First-principles data

GaInSe2 [No. 23] (ε_biax = -2% in the (001) plane) was studied in GGA-PBE, where its volume equals 26.1 Å³ per atom. cadmium thioindate [No. 39] was studied in GGA-PBEsol, where its energy of formation equals -0.59 eV per atom. Within GGA-PBEsol, STe3Zn4 [No. 8] is found to have an energy of formation of -0.45 eV per atom. Within GGA-PBEsol, GeIn2MgO6 [No. 146] (at the lattice parameters of CdIn2GeO6) is found to have a mean distance to the nearest neighbour of 2.018 Å and a mean distance from the Mg site to its 3 nearest neighbours of 2.082 Å. Within PW91, wurtzite GaAs [P63mc] (-0.75% uniaxial strain along [0001]) is found to have a lowest optical phonon at the zone centre (negative if imaginary) of 55.47 cm⁻¹. Within GGA-PBE, BiInS2 [No. 187] (remark: without LO-TO splitting) is found to have a top optical phonon of 276 cm⁻¹. Within PET-OMat-S (machine-learned potential), CoMgO2 [No. 47] (ε_biax = -1% in the (100) plane) is found to have a volume of 9.6 Å³ per atom. Within GGA-PBEsol, AgBS2 [I-42d] is found to have a mean electron mass of 0.37 electron masses. LaAuSn [P63mc] (on the lattice of SmAuSn) was studied in GGA-PBEsol, where its density of states at the Fermi level equals 0.112 states/eV per atom. Within GFN1-xTB (tight binding), As2Ga3P [No. 8] (+2% [010] uniaxial strain) is found to have an energy relative to the unstrained cell of 2.267 meV/atom and a uniaxial stress, positive in tension of 1.566 GPa. CuO2Ti [No. 160] was studied in LAK (remark: doubtful: it includes the strain energy of another functional's geometry), where its energy of formation equals -1.96 eV per atom. Bi2HfSb4Sr [No. 123] (pressure: 4 GPa) was studied in MACE-MPA-0 (machine-learned potential), where its volume equals 26.5 Å³ per atom. BaCuF4 [No. 36] (ε_biax = -1.5% in the (001) plane) was studied in GGA-PBE, where its volume equals 15.0 Å³ per atom. In experiments on unstrained BaCuF4 (Cmc21), the volume is 14.46 Å³/atom (diffraction). HfSe8TiZr2 [No. 115] was studied in SevenNet-0 (machine-learned potential), where its lowest optical phonon at the zone centre (negative if imaginary) equals 30.10 cm⁻¹. Within GGA-PBE, BiNaO2 [No. 166] (under biaxial strain of +4.5% in the (10-10) plane, other dimensions fixed) is found to have a mean electron mass of 0.36 electron masses. N2TaW [No. 25] (Pmm2 atomic arrangement with 50% mixed pairs) was studied in PET-MAD-S 1.6 (machine-learned potential), where its volume equals 10.4 Å³ per atom.